Computed values

* WMo3N4 (space group P6_3mc): r²SCAN volume 10 Å3/atom
* BaAu5 (space group P6/mmm), +4.5% uniaxial strain along [1-100]: LDA (remark: doubtful: the k-mesh, or the interpolation on it, may be too coarse) electronic density of states near the Fermi level (within about 0.2 eV) 0.434 states/eV per atom
* HfMgZn4 (space group Pmma): GGA-PBE electronic density of states near the Fermi level (within about 0.4 eV) 0.494 states/eV per atom
* MnAlO3 (space group P-1), +1.2% biaxial strain in the (001) plane: GGA-PBE maximum atom-resolved spin moment 3.548 μ_B, strain energy 2.856 meV atom⁻¹, mean in-plane stress σ_∥ (positive = tensile) 4.244 GPa
* KScPb2O6 (space group Amm2), at 8 GPa: GGA-PBEsol electronic density of states near the Fermi level (within about 0.2 eV) 0.025 states/eV per atom
* MoReSn2S8 (space group P3m1): GGA-PBE electronic density of states near the Fermi level (within about 0.4 eV) 0.226 states/eV per atom
* Bi2RuFeO6 (space group R3), +0.8% uniaxial strain along [0001]: MACE-MPA-0 (machine-learned potential) strain energy 0.234 meV atom⁻¹, σ_uniaxial (tensile > 0) 0.705 GPa
* ZrTi2N3 (space group I4/mmm): GGA-PBE electronic density of states near the Fermi level (within about 0.2 eV) 0.376 states/eV per atom
* KBiTe2 (space group R-3m), -0.8% biaxial strain in the (0001) plane: r²SCAN static k value 32
* FeNi7 (space group Cmmm), +2.4% uniaxial strain along [001], other dimensions held: GGA-PBEsol magnetic moment per atom 0.9 μB per atom
* Ge5SSe2Te2 (space group P1): GGA-PBEsol energy per atom referenced to the Cm-ordered phase with 0% unlike pairs -0.003 meV atom⁻¹
* SnSiGe2 (space group R3m): vdW-DF2 (remark: without LO-TO splitting) ω_max(Γ) 330 1/cm
* In5AlAs4N2 (space group Pmm2): LAK electronic density of states near the Fermi level (within about 0.4 eV) 0.036 states/eV per atom
* Co2Zn2In2O7 (space group P6_3/mmc): PBE+U magnetic moment per atom 0.0 μB per atom
* ZnGa2Te4 (space group Aem2): PBE+D3 energy relative to the ordered I-4 structure 11.41 meV atom⁻¹
* GaAlPSb (space group Pmm2): r²SCAN+D3(BJ) volume 24 Å3/atom
* Cs2Sn2Cl3Br3 (space group Pmmm): GGA-PBE volume 38 Å3/atom
* LaFeAl2O6 (space group I-42m): GGA-PBEsol (remark: not the ground state) lowest optical-branch frequency at the BZ center (negative for an imaginary mode) -226.2 1/cm
* Ga2PAs (space group Cm), -3% biaxial strain in the (100) plane, other dimensions held: MACE-MPA-0 (machine-learned potential) strain energy 24.23 meV atom⁻¹, mean in-plane stress σ_∥ (positive = tensile) -6.185 GPa
* KCaCO3F (space group P-6m2): WC theoretical E_g (direct) 4.640 eV
* Hf2ZrTiN4 (space group Cmmm), at 8 GPa: GGA-PBE electronic density of states near the Fermi level (within about 0.2 eV) 0.349 states/eV per atom
* C11Si (space group Cm): rev-vdW-DF2 theoretical bandgap 2.1 eV
* Co2Cu (space group P-3m1): PET-OMat-S (machine-learned potential) lowest optical-branch frequency at the BZ center (negative for an imaginary mode) 103.6 1/cm
* wurtzite zinc sulphide (space group P6_3mc): GGA-PBEsol (remark: without LO-TO splitting) ω_max(Γ) 337 1/cm [measured: ZnS (F-43m): highest zone-centre phonon = 276.9 cm⁻¹ (inelastic neutron scattering at room temperature)]
* YSc2InN4 (space group I-4m2): GGA-PBE theoretical E_g (direct) 0.751 eV
* KYCdN2 (space group P-4m2): LDA volume 21 Å3/atom
* InAl3O6 (space group Cm), -1.6% biaxial strain in the (001) plane: GGA-PBEsol strain energy 3.523 meV atom⁻¹, mean in-plane stress σ_∥ (positive = tensile) -3.561 GPa
* BiSb3S6, sheet: GGA-PBEsol valence band maximum below the vacuum level 5.9 eV
* Mo2Fe (space group Fmmm), +2% uniaxial strain along [001]: PET-OMat-S (machine-learned potential) volume 15 Å3/atom
* FeTeS (space group Pmn21), +2.25% shear strain between [001] and [100]: PET-OMat-S+D3(BJ) (machine-learned potential) (remark: without LO-TO splitting) ω_max(Γ) 355 1/cm
* NiCoSi4 (space group R-3m), on the lattice of RuCoSi4: GGA-PBE electronic density of states near the Fermi level (within about 0.2 eV) 0.248 states/eV per atom
* BiSbS3 (space group R3m), -3% uniaxial strain along [1-100]: MACE-MPA-0+D3(BJ) (machine-learned potential) strain energy 3.391 meV atom⁻¹, σ_uniaxial (tensile > 0) -1.416 GPa